At the HSE level, RbAgSe [P4/nmm] shows an E_f of -0.75 eV per atom.
At the evGW0@r2SCAN level, Ba₄Ge₃HfO₁₂ [P4/mmm] shows a computed minimum direct band gap of 3.745 eV.
According to rVV10, AlGaLa [Amm2] has a computed E_g of 0.00 eV.
At the PET-OMat-S (machine-learned potential) level, Br₅CrLi₂O [Cm] shows a lowest q = 0 optical phonon frequency ν_opt (minus sign if imaginary) of 25.23 cm⁻¹.
When PbO2 (P42/mnm) is measured, the volume is 13.88 Å³/atom (diffraction). According to DFT-LDA, beta-lead(IV) oxide [P4₂/mnm] has a volume per atom of 14.1 Å³/atom.
At the PBEsol+SOC level, Al₂PbS₄ [I422] shows an E_f of -0.91 eV per atom.
In experiments on CuGaI4 (I-4) at ambient pressure, the volume is 35.91 Å³/atom (diffraction). At the GGA-PBEsol level, CuGaI4 [I-4] (at 1.5 GPa) shows a volume per atom of 31.9 Å³/atom.
According to SCAN, Ge₂Os₃Sc₃Si [P6̄2m] has a density of states N(E) averaged over approximately E_F ± 0.2 eV of 0.191 states/eV per atom.
According to HSE, Rb₂S₃ScSeY [Pm] has an avg. distance from Se to its 3 NNs of 2.788 angstrom and an avg. distance from S to its 3 NNs of 2.705 angstrom.
According to DFT-LDA, MgRbSb [P4/nmm] (under 1 GPa) has a volume per atom of 30.7 Å³/atom.
At the LDA+U level, AlO₆Sr₂V [Fm3̄m] (remark: doubtful) shows a hole eff. mass (directional harmonic avg.) of 1.062 m_0.
According to rev-vdW-DF2, ordered Ba₀.₂₅Sr₀.₅Ca₀.₂₅Se [P2/m] (-3% axial strain in the [100] direction) has a volume per atom of 31.0 Å³/atom.
According to GGA-PBEsol, ordered Sn₀.₅Si₂Ge₀.₅C₂ [Cm] has a density of states N(E) averaged over approximately E_F ± 0.4 eV of 0.091 states/eV per atom, a highest Γ-point phonon frequency of the simulation cell of 829.5 cm⁻¹ and an enthalpy of mixing ΔH_mix from the Imm2 end members SnSi₄Ge₅ and SnSi₄C₅ of 181.2 meV per atom.
At the DFT-LDA level, ordered Mg₀.₇₅Cd₀.₂₅S₀.₂₅Se₀.₂₅Te₀.₅ [Cm] (under 1 GPa) shows a computed E_g of 1.42 eV.
At the r²SCAN level, Co2PtPdSi2 [P4mm] (+2.25% uniaxial strain along [110]) shows a lowest q = 0 optical phonon frequency ν_opt (minus sign if imaginary) of 82.69 cm⁻¹.
At the optPBE-vdW level, ordered RbIn₀.₅Ga₀.₅S₂ [P2/m] shows a CBM effective mass of 0.23 m_0.